Simulation summary

B1WC gives CuAg2AsO4 (P1) a calculated band-gap energy of 1.04 eV.
optB88-vdW gives kesterite Cu2CdGeSe4 (remark: doubtful: the gap is so narrow that the bands may be crossed or inverted) a calculated band-gap energy of 0.02 eV. In the lab, Cu2CdGeSe4 (α, stannite type, I-42m) shows a band gap of 1.2 eV.
rVV10 predicts that hexagonal Sb2Te (P-3m1) (+4.5% shear strain between [11-20] and [1-100]) has a calculated band-gap energy of 0.00 eV.
LDA gives MnRh4CuGa2 (P4/mmm) a calculated band-gap energy of 0.00 eV.
r2SCAN predicts that triclinic WCuO4 (+3% uniaxial strain along [001]) has a calculated band-gap energy of 0.00 eV. In the lab, unstrained WCuO4 (triclinic, wolframite-related, P-1) shows a band gap of 2.3 eV (300 K, optical absorption).
HSE06 predicts that Al4Ni5Ge (P4/mmm) has a calculated band-gap energy of 0.00 eV.
HSE06 gives NbCuO3 (P21/c) (+2% biaxial strain in the (001) plane) a calculated band-gap energy of 1.98 eV. In the lab, unstrained NbCuO3 (C2/m) shows a band gap of 2.0 eV (approximate value).
LDA gives Rh2NiAgAl4 (Amm2) (at 10 GPa) a calculated band-gap energy of 0.00 eV.
PBEsol predicts that W2Nb4Si3Ge (Imma) has a calculated band-gap energy of 0.00 eV.
HSE06 predicts that NiCaO2 (P4/mmm) has a calculated band-gap energy of 3.85 eV.
HSE06 gives Ti3Au3Zn3Al2Ga (P-1) a calculated band-gap energy of 0.00 eV.
rVV10 predicts that HfZrSe2Te2 (P2/m) (+3% uniaxial strain along [100]) has a calculated band-gap energy of 0.00 eV.